Computed values

## post-perovskite magnesium metagermanate (Cmcm, #63), +2% biaxial strain in the (010) plane
r2SCAN results
remark: without LO-TO splitting
highest zone-center phonon frequency: 714 cm-1
expt.: unstrained MgGeO3 (R-3): highest zone-centre phonon 719 cm⁻¹ (powder, 293 K, Raman spectroscopy)

## TiIr (P4/mmm, #123)
MS2 results
volume: 14.7 Å³/atom
expt.: volume 15.21 Å³/atom (diffraction)

## SnGe₂Se₆ (C2/c, #15)
AM05 results
formation energy: -0.23 eV/atom

## B1 zirconium(IV) carbide, -1% uniaxial strain along [111]
CHGNet 0.3.0 (machine-learned potential) results
remark: without LO-TO splitting
highest zone-center phonon frequency: 324 cm-1
expt.: unstrained ZrC (Fm-3m): zone-centre TO phonon 434 cm⁻¹ (zone-centre optical mode, TO and LO not distinguished)